With DFT-PBEsol, we obtain for a 2D slab of Ga3Al5Te4Se4 (-0.8% biaxial strain in its plane) (remark: doubtful) an electron affinity (EA) of 3.89 eV.
Calculations on Ga2In2NAs3 (Pm, monoclinic) (-0.5% biaxial strain in the (100) plane) with DFT-PBE yield a volume of 22.6 Å³/atom.
With PBE0@PBE, we obtain for a 2D slab of Zr2Se3S (+3% biaxial strain in its plane) a theoretical electronic band gap of 2.38 eV.
With PBE+U, we obtain for Co12EuB6 (R-3m, rhombohedral) an E_form of -0.29 eV atom⁻¹.
Calculations on CuAu2Co (C2/m, monoclinic) (+2.25% shear strain between [100] and [010]) with DFT-PBEsol yield an average distance from each atom to its closest neighbor of 2.653 Å, a minimum first-shell coordination distance d_min of Cu of 2.666 Å and a longest Cu–neighbour distance in the first coordination sphere of 2.828 Å.
With r²SCAN0, we obtain for Cs2LiLaCl6 (P4/mmm) (-2% biaxial strain in the (001) plane) a theoretical minimum direct band gap of 5.989 eV.
With GW (G₀W₀@LDA), we obtain for cubic barium titanate a theoretical electronic band gap of 3.13 eV. When it is measured, the band gap is 3.41 eV (thermal gap from high-temperature equilibrium conductivity (above 600 C), conductivity minimum vs PO2).
With DFT-PBEsol, we obtain for calcium fluoride (Pmc21, orthorhombic) (remark: without LO-TO splitting) an ω_max(Γ) of 406 cm-1. When CaF2 (fluorite, Fm-3m) is measured, the highest zone-centre phonon is 323 cm⁻¹ (single crystal, 300 K, Raman spectroscopy).
Calculations on 3C-silicon carbide with DFT (r2SCAN) yield a volume of 10.4 Å³/atom. Measurements on it find a volume of 10.35 Å³/atom (diffraction).
Calculations on ruthenium diselenide (Pnnm, orthorhombic) with PET-MAD-S 1.6 (machine-learned potential) yield a lowest optical phonon frequency at Γ (imaginary shown as negative) of 135.3 cm-1.
Calculations on SiGe (P21/m) (+1.2% biaxial strain in the (001) plane) with DFT-PBE yield a theoretical electronic band gap of 0.39 eV. When Si0.5Ge0.5 (alloy, amorphous) is measured, the optical gap is 1.43 eV (film, hydrogenated a-Si,Ge:H, about 50 at.% Ge, magnetron sputtered, Tauc plot).
With DFT-PBEsol, we obtain for phosphorus pentaselenide (Fdd2, orthorhombic) (+2.4% biaxial strain in the (100) plane) a longest Se–neighbour distance in the first coordination sphere of 2.350 Å and a (100) out-of-plane strain of -1.043 %.
Calculations on Pb2Ru3La (P6/mmm, hexagonal) (at 3 GPa) with PW91 yield an average DOS within approximately ±0.2 eV of the Fermi level of 1.121 states/eV per atom.
With DFT-PBE, we obtain for ScInNP (P3m1, trigonal) a density of 4.283 g/cc, an average distance from each atom to its closest neighbor of 2.282 Å, a lattice constant a of 3.836 Å, a unit-cell edge length c of 6.230 Å and an average distance from the P site to its 4 nearest neighbors of 2.506 Å.
Calculations on Ge3Sn (P-4m2, tetragonal) (-1% biaxial strain in the (100) plane) with DFT-PBE yield an average DOS within approximately ±0.2 eV of the Fermi level of 0.062 states/eV per atom, a strain-induced change in total energy of 1.929 meV per atom and a half-trace of the in-plane stress tensor (compression negative) of -1.134 GPa.
Calculations on Al6Pt3Ti (Amm2, orthorhombic) (at 5 GPa) with RPBE yield a magnetic moment of 0.11 Bohr magnetons per atom.
With DFT (r2SCAN), we obtain for gallium nitride a lattice constant a of 3.183 Å, a unit-cell edge length c of 5.184 Å, a density of 6.114 g/cc and an average distance from each atom to its closest neighbor of 1.946 Å. Measurements on GaN (P63mc) find a = 3.189, c = 5.186 Å (wurtzite, single crystal, 5e+19 carriers per cm³, 298 K, high-pressure grown platelets) and a density of 6.15 g/cm³ (wurtzite, 300 K).
Calculations on Co6NbTa (P4/mmm, tetragonal) (+4.5% uniaxial strain along [001]) with rSCAN yield an average DOS within approximately ±0.2 eV of the Fermi level of 0.949 states/eV per atom.
With optB88-vdW, we obtain for TaNbRu2 (P4/mmm) (-0.8% biaxial strain in the (001) plane) an average DOS within approximately ±0.2 eV of the Fermi level of 0.886 states/eV per atom, a mean magnitude of the group velocity on the Fermi surface of 3.951 10⁵ m/s and a half-trace of the in-plane stress tensor (compression negative) of -2.438 GPa.
Calculations on hafnium monosilicide (Cmmm, orthorhombic) with RPBE yield an average DOS within approximately ±0.2 eV of the Fermi level of 0.479 states/eV per atom.
Calculations on iron antimonate (Cmmm, orthorhombic) (-1.2% uniaxial strain along [010]) with DFT (r2SCAN) yield a volume of 11.0 Å³/atom.
With DFT-PBE, we obtain for cubic strontium titanate (Pm-3m, cubic) (-2.4% uniaxial strain along [110]) (remark: doubtful) a hole effective mass (harmonic mean over directions) of 1.196 mₑ.
With DFT-PBEsol, we obtain for Al2PSb (R-3m, rhombohedral) an E_form of -0.17 eV atom⁻¹.
With DFT-PBEsol, we obtain for AlBiSc2O6 (P-6m2, hexagonal) a volume of 12.8 Å³/atom.